First-principles data

| crystal | symmetry | lab value | theory | E_f [eV/atom] |
|---|---|---|---|---|
| SrO2 | Pa-3 | SrO2 (I4/mmm): formation enthalpy -631.4 kJ/mol (298 K) | DFT-r2SCAN | -2.0 |
| GaIn₂LiSb₂Te₂ | P-4m2 | - | r²SCAN+rVV10 | -0.5 |
| Co4Si2BP | P1 | - | DFT-r2SCAN | -0.3 |
| rhombohedral lanthanum oxide fluoride | - | formation enthalpy -1211 kJ/mol (powder, 298 K, oxide melt drop solution calorimetry) | DFT-HSE06 | -4.0 |
| EuO₁₆Sn₁₂Sr₃ | P-6 | - | r²SCANh | -1.8 |
| CrMo₂O₁₀Ta | P4/n | - | r²SCAN+U | -2.2 |
| LiGdAg3Ir3(SO4)8 | C2 | - | DFT-r2SCAN | -1.4 |
| B₂GaMo₂ | P4/mbm | - | DFT-r2SCAN | -0.3 |
| CsN₈Sc₄YZr₂ | R-3m | - | DFT-PBEsol | -1.7 |
| NNbO₇Rb₄Sr₂Zr | P1 | - | r²SCAN+rVV10 | -2.4 |
| Ag₄In₃ | I4/mmm | - | DFT-r2SCAN | 0.0 |
| YBi3O6 | R3m | - | HSE06+D3 | -1.7 |